DFT results

[r²SCAN+rVV10] LuTbBr3 in C2/m, #12: average volume per atom = 28.5 Å³/atom
[HSE06+D3] W2Ga3S7 in P-6, #174: average volume per atom = 19.6 Å³/atom
[r²SCAN+rVV10] Th3As4 in I-43d, #220: average volume per atom = 24.9 Å³/atom
[DFT (r2SCAN)] Sc8Cs2Ge4N3 in I4/mmm, #139, treated as non-magnetic: average volume per atom = 21.6 Å³/atom
[DFT (r2SCAN)] ordered Mg0.8Cd0.2S in I-4m2, #119: average volume per atom = 23.2 Å³/atom
[DFT (r2SCAN)] Pb2Rh3Sc2 in P4/mmm, #123: average volume per atom = 19.8 Å³/atom
[HSE06+D3] ordered Mg0.5Zn0.5Te in I-42d, #122: average volume per atom = 29.7 Å³/atom
[DFT (r2SCAN)] Ti3MgC2N2 in R-3m, #166: average volume per atom = 10.0 Å³/atom
[r²SCAN+U] BiBaRbF6 in Cm, #8: average volume per atom = 18.6 Å³/atom
[r²SCAN+rVV10] AuBaC8 in C2/m, #12: average volume per atom = 12.8 Å³/atom
[DFT (r2SCAN)] pyrochlore lanthanum dititanate: average volume per atom = 12.9 Å³/atom; vs observed: La2Ti2O7 (P21): volume = 12.65 Å³/atom (diffraction)
[r²SCAN+rVV10] LiMg2GaTe4 in I-42m: average volume per atom = 31.6 Å³/atom